Computed values

According to DFT (PBE), a sheet of ZnGeCl6 (on the lattice of ZnGeBr6) (remark: without LO-TO splitting) has a highest-frequency Γ mode without LO–TO splitting of 305 cm^-1.

At the rev-vdW-DF2 level, B3N2P (P-6m2) (remark: without LO-TO splitting) shows a highest-frequency Γ mode without LO–TO splitting of 1530 cm^-1.

At the PET-OMAD-S (machine-learned potential) level, ZrSiO4 (I4_1/amd) ((100) plane strained biaxially by +1%) shows a V/N of 11 Å3/atom. Measurements on unstrained ZrSiO4 (I41/amd) find a volume of 10.94 Å³/atom (diffraction).

According to revPBE, LiAgCS3 (Cc) has a conduction-band effective mass of 0.87 m_0.

At the DFT (PBEsol) level, AlIn6P5As2 (R3m) ((0001) plane strained biaxially by +3%) shows a strain energy per atom of 17.75 meV/atom and an average of the two in-plane principal stresses (tension taken as positive) of 3.686 GPa.

According to PET-OMAD-S (machine-learned potential), TiHfCN (P3m1) has a Hill shear modulus of 133.6 GPa, an E_VRH of 337.0 GPa, an elastic stiffness constant C11 of 449.1 GPa, an elastic stiffness constant C12 of 138.1 GPa, an elastic stiffness constant C13 of 117.9 GPa and an elastic stiffness constant C33 of 472.0 GPa.

At the DFT (PBE) level, AlInScN3 (P2_1) shows a calculated band-gap energy of 2.4 eV.

At the DFT (PBE) level, Zn2Sc (I4_1/amd) shows a V/N of 17 Å3/atom.

According to hybrid DFT (HSE06), 4H-SiC (P6_3mc) ((11-20) plane strained biaxially by -0.8%) has a calculated minimum vertical band gap of 4.429 eV. When unstrained SiC (3C, F-43m) is measured, the smallest direct gap is 5.8 eV (X5v-X1c critical point transition, assigned with band calculation, reflectivity).

According to DFT (r2SCAN), Nb2TeC (Imm2) has a DOS at the Fermi level of 0.303 states/eV per atom and a mean carrier speed at the Fermi energy of 4.466 10⁵ m/s.

At the DFT (r2SCAN) level, FePO4-II shows a maximum spin magnetic moment on a single atom of 4.187 μB and a total-energy difference E − E_P3121 of 5.26 meV/atom. As measured, FePO4 (Pnma) has an ordered moment of 4.15 μB (for Fe, at 2 K, by neutron diffraction, on a powder).

According to DFT (PBE), Ba2HfZrO6 (Fm-3m) (-2% biaxial strain in the (001) plane) has a calculated band-gap energy of 3.3 eV.

According to DFT (PBEsol), Cd3ZnS4 (P-43m) has a ρ of 4.731 g/cm3, a ⟨dNN⟩ of 2.408 angstrom, a lattice constant a of 5.712 angstrom and a mean bond length between the S site and its 4 nearest neighbours of 2.476 angstrom.

According to DFT (PBE), SnMg2GeO6 (R3) has a V/N of 11 Å3/atom.

According to PET-OMat-S+D3(BJ) (machine-learned potential), BiSrO2I (Cmcm) has a B0 of 40 GPa.

According to DFT (r2SCAN), AlScN2 (P-6m2) has an orientationally averaged effective hole mass (harmonic average) of 0.401 m_0.

At the DFT (r2SCAN) level, PbZrBa2O6 (Fm-3m) shows a minimum optical phonon frequency ω_min at the Γ point (imaginary modes negative) of -78.75 cm^-1.

At the LDA+U level, ZnMgO2 (P4/mmm) ((001) plane strained biaxially by -1.5%) shows a calculated minimum vertical band gap of 3.322 eV. As measured, ZnMgO2 (alloy, P63mc) has a band gap of 4.5 eV (film).

At the PET-OMat-S (machine-learned potential) level, HfSn2GeN4 (Cm) shows a V/N of 16 Å3/atom.

According to PET-OMAD-S (machine-learned potential), Pt2Ti2SiGe (P-4m2) (uniaxially strained by -3.6% along [100]) has a minimum optical phonon frequency ω_min at the Γ point (imaginary modes negative) of 105.1 cm^-1.

According to rev-vdW-DF2, MnBr2 (C2/m) (pressure: 4.5 GPa) has a net magnetization of 0.0 Bohr magnetons per atom.

According to PET-OMat-S (machine-learned potential), ZnTe (F-43m) ((001) plane strained biaxially by +0.5%) has a strain energy per atom of 0.208 meV/atom and an average of the two in-plane principal stresses (tension taken as positive) of 0.232 GPa.

According to HSE06@PBE, a two-dimensional structure of Mo2Te3S (biaxial strain ε∥ = +2.4%) has a calculated band-gap energy of 1.2 eV.

According to PET-OMat-S+D3(BJ) (machine-learned potential), Mo3WS8 (P-6m2) has a B0 of 59 GPa.

According to PET-MAD-S 1.6 (machine-learned potential), CaSrPI (P4/mmm) has a formation energy from the elements of -1.4 eV/atom.

At the DFT (PBE) level, ZnLa (Pm-3m) shows a DOS near EF (about ±0.2 eV) of 0.970 states/eV per atom and a mean carrier speed at the Fermi energy of 4.448 10⁵ m/s.

At the DFT (PBEsol) level, PdLi2O2 (Immm) (uniaxially strained by -0.75% along [010]) shows a V/N of 10 Å3/atom. Experiment gives unstrained PdLi2O2 (Immm) a volume of 10.41 Å³/atom (diffraction).

At the rigid-ion Morse (force field) level, Ba2ZrTiO6 (Fm-3m) (-2% biaxial strain in the (001) plane) shows a minimum optical phonon frequency ω_min at the Γ point (imaginary modes negative) of 121.3 cm^-1.

At the DFT (r2SCAN) level, Ba3BPO7 (P63mc) shows a V/N of 16 Å3/atom.

At the DFT (PBE) level, GaAlNP (Pm) (+2.25% shear strain between [010] and [100]) shows a DOS near EF (about ±0.2 eV) of 0.073 states/eV per atom, a strain energy per atom of 1.288 meV/atom and a shear stress τ of 1.167 GPa.

According to DFT (PBEsol), FeNi3 (R-3m) has a V/N of 11 Å3/atom. As measured, FeNi3 (Pm-3m) has a volume of 11.14 Å³/atom (diffraction).

According to DFT (PBEsol), Mg5Se2Te3 (I-4m2) has a conduction-band effective mass of 0.20 m_0.